1. Mn3O4 in I4_1/amd: BEEF-vdW lattice constant a 5.795 angstrom, lattice parameter c 9.716 angstrom [observed: a = 5.762, c = 9.47 Å (hausmannite)]
2. scheelite LiYF4: DFT-PBE lattice constant a 5.231 angstrom [observed: a = 5.175, c = 10.74 Å (scheelite type)]
3. BaPd(IO3)4 in P1: rev-vdW-DF2 lattice constant a 5.729 angstrom, b-axis length 7.305 angstrom, lattice parameter c 8.005 angstrom, lattice angle α 105.59 °, β angle 93.54 °, unit-cell parameter γ 112.81 °
4. rock-salt TaC in Fm-3m: DFT-PBEsol lattice constant a 4.441 angstrom [observed: a = 4.456 Å]
5. AlN in F-43m: SCAN lattice constant a 4.361 angstrom [observed: a = 4.38 Å (zincblende, 298 K)]
6. Pt5Se4 in P2_1/c: r2SCAN+D3 lattice constant a 6.596 angstrom, b-axis length 4.620 angstrom, lattice parameter c 11.145 angstrom, β angle 101.57 ° [observed: a = 6.577, b = 4.61, c = 11.122 Å (X-ray diffraction, on the paper's own axes)]
7. α-Fe2O3: rev-vdW-DF2 lattice constant a 4.972 angstrom, lattice parameter c 13.741 angstrom [observed: a = 5.036, c = 13.749 Å (α, hematite)]
8. Ba2V4Te3O18 in C2/c: MS2 lattice constant a 19.881 angstrom, b-axis length 5.654 angstrom, lattice parameter c 14.841 angstrom, β angle 99.26 °
9. CrB-type ZrPt: vdW-DF-cx lattice constant a 3.404 angstrom, b-axis length 10.316 angstrom, lattice parameter c 4.278 angstrom
10. Be3Al2Si6O18 in P6/mcc: revTPSS lattice constant a 9.263 angstrom, lattice parameter c 9.276 angstrom [observed: a = 9.215, c = 9.192 Å (beryl)]
11. eta-AuSn4 in Ccce: BLYP lattice constant a 6.891 angstrom, b-axis length 12.312 angstrom, lattice parameter c 6.814 angstrom [observed: a = 6.516 Å (298 K, Bond X-ray diffractometry, on the paper's own axes)]
12. Ni3(BO3)2 in Pnnm: DFT (LDA) lattice constant a 4.361 angstrom, b-axis length 5.289 angstrom, lattice parameter c 8.116 angstrom [observed: a = 4.459, b = 5.396, c = 8.297 Å (diffraction, on the paper's own axes)]
13. Co3Sn2S2 in R-3m: r2SCAN+rVV10 lattice constant a 5.334 angstrom, lattice parameter c 12.967 angstrom [observed: a = 5.37, c = 13.193 Å (295 K, powder neutron diffraction)]
14. Ba2BiInSe5 in Cmc21: rVV10 lattice constant a 4.391 angstrom, b-axis length 19.351 angstrom, lattice parameter c 13.362 angstrom [observed: a = 4.328, b = 19.117, c = 13.181 Å (293 K, diffraction, on the paper's own axes)]
15. fcc Sr: r2SCAN+D4 lattice constant a 6.097 angstrom [observed: a = 6.08 Å (fcc)]
16. corundum-type V2O3: BLYP lattice constant a 4.971 angstrom, lattice parameter c 14.352 angstrom [observed: a = 4.952, c = 14.003 Å (corundum, single crystal, metallic phase)]